Calculated properties

crystal & space group & case & method & result & lab value \\
\hline
Cu1 Rh1 Sr2 & #160 & (0001)-oriented surface & RPA, on RPBE's structures & adsorption energy of H in the RPA -0.50 eV & - \\
Al7 F48 Ni1 Sc8 & #148 & - & HSE06 hybrid DFT & calculated band gap 3.79 eV & - \\
Bi1 Na2 O3 & #15 & - & r2SCAN meta-GGA & energy of formation -1.50 eV per atom & - \\
Pb3 Sc5 & #193 & - & DFT (PBEsol) & volume 23.6 Å³ per atom & volume 23.90 Å³/atom (diffraction) \\
kesterite Cu2ZnSiTe4 & - & - & an optimally tuned hybrid (PBE-based, with a spin-orbit correction) & calculated excess of the least direct gap over the band gap, by the optimally tuned hybrid 0.23 eV & - \\
Ag1 In1 Mg2 S4 & #65 & - & r²SCAN+rVV10 & bulk modulus 83 GPa & - \\
Nb1 Pt1 & #51 & (001)-oriented surface & r2SCAN meta-GGA & surface energy 2.13 J/m² & - \\
Ca2ZrO4 & Pbca & - & r2SCAN meta-GGA & bulk modulus 131 GPa & - \\